Simulation summary

We ran rev-vdW-DF2 on M'-YTaO4 in P2/c (+2.4% shear strain between [100] and [010]) and found that its calculated band gap is 4.16 eV. Experimentally, YTaO4 (P2/c) has an optical gap of 5.1 eV (at an unstated temperature, from absorption and luminescence, on a powder). We ran r2SCAN on hexagonal Mg7Sn in P-6m2, hexagonal and found that its cell volume per atom is 22.4 A^3/atom.